We ran PET-OMAD-S (machine-learned potential) on tetragonal Rh-Cu-Al compound RhCuAl4 in #123 and found that its lowest optical phonon at the zone centre (negative if imaginary) is 101.3 cm⁻¹. When SrZn2Sb2 in P-3m1 (at 2 GPa) is calculated with GGA-PBEsol, the lattice constant a is 4.432 Å, the lattice constant c is 7.484 Å, the density is 6.025 g/cm³, the mean distance to the nearest neighbour is 2.778 Å, the shortest distance from Sr to its first shell of neighbours is 3.251 Å and the longest distance from Sr to its first shell of neighbours is 3.251 Å. Experiment gives SrZn2Sb2 (P-3m1) at ambient pressure a = 4.5, c = 7.716 Å (polycrystal, powder X-ray diffraction). We ran GFN1-xTB (tight binding) on zinc blende InAs (-1.5% [111] uniaxial strain) and found that its lowest optical phonon at the zone centre (negative if imaginary) is 229.7 cm⁻¹. When tetragonal Be2TeS in #115 is calculated with PET-OMAD-S+D3(BJ) (machine-learned potential), the lowest optical phonon at the zone centre (negative if imaginary) is 145.7 cm⁻¹. We ran GGA-PBE on monoclinic Ti-W-Ta compound TiWTa2 in #15 and found that its density of states within about 0.4 eV of the Fermi level is 1.252 states/eV per atom. When monoclinic Ce2Cl3Br3 in #6 (-1.2% [010] uniaxial strain) is calculated with PET-OMat-S (machine-learned potential), the energy relative to the unstrained cell is 0.310 meV/atom and the uniaxial stress, positive in tension is -0.295 GPa. We ran PBE+U on tetragonal Cs2Mn6O7 (cesium manganese oxide) in #136 and found that its lattice constant a is 11.29 Å and its lattice constant c is 3.735 Å. When cubic Laves phase Al2Lu in #227 is calculated with rev-vdW-DF2, the volume is 19.0 Å³/atom.